Within DFT (r2SCAN), AgCuNi12Ir2 (space group Cmmm) (remark: doubtful: two programs disagree under PBEsol) is found to have a total magnetic moment per atom of 0.64 μ_B/atom. Within DFT (r2SCAN), AlIn2N2As (space group P3m1) (-2% biaxial strain in the (0001) plane) is found to have a lattice parameter a of 3.574 Å, a c-axis lattice parameter of 18.50 Å, a density ρ of 5.833 g/cm³, a mean NN distance of 2.108 Å, a shortest As–X distance (X in the first shell) of 2.334 Å and a d_max from As to its first coordination shell of 2.659 Å. Zn6S3SeTe2 (space group Cm) was studied in DFT (PBEsol), where its atomic volume equals 22.5 A^3/atom. Ba5As2OTe (space group P4/mmm) was studied in DFT (r2SCAN), where its computed smallest direct gap equals 0.844 eV. Within AM05, wurtzite HgSe is found to have an elastic modulus C44 of 9.70 GPa, a ν_VRH of 0.397, a longitudinal sound speed in the polycrystalline material of 2.927 km s⁻¹, a v_t (polycrystal) of 1.212 km s⁻¹ and a Debye temperature Θ_D from the average sound velocity of 131.8 K. In the lab, HgSe (F-43m) shows a Poisson's ratio of 0.361 (isotropic average of measured elastic constants) and a Debye temperature of 151 K (from elastic constants, 10 MHz pulse-echo elastic constants). Ag5Mn (space group Amm2) was studied in DFT (r2SCAN) (remark: not the ground state), where its total magnetic moment per atom equals 0.76 μ_B/atom. elpasolite Cs2NaYBr6 (space group Fm-3m) was studied in BLYP, where its atomic volume equals 38.7 A^3/atom. Experimentally, Cs2NaYBr6 (Fm-3m) has a volume of 36.12 Å³/atom (diffraction). InV2 (space group Cmcm) was studied in hybrid DFT (HSE06), where its DOS within ~0.2 eV of E_F equals 0.704 states/eV per atom. Within DFT (r2SCAN), CsKLaBiSe4 (space group P2/m) is found to have an atomic volume of 34.0 A^3/atom. Within DFT (PBEsol), Cu2SiSe3 (space group Cm) (Cm order) is found to have a DOS within ~0.4 eV of E_F of 0.295 states/eV per atom and an energy relative to the ordered Cc structure of 89.29 meV per atom. MoTiW2Te8 (space group P3m1) (-1.6% uniaxial strain along [1-100]) was studied in r2SCAN+rVV10, where its atomic volume equals 26.1 A^3/atom. NbZr3Se5Te3 (space group P3m1) was studied in HSE06+D3(BJ) (remark: doubtful: it includes the strain energy of another functional's geometry), where its formation energy equals -1.07 eV per atom.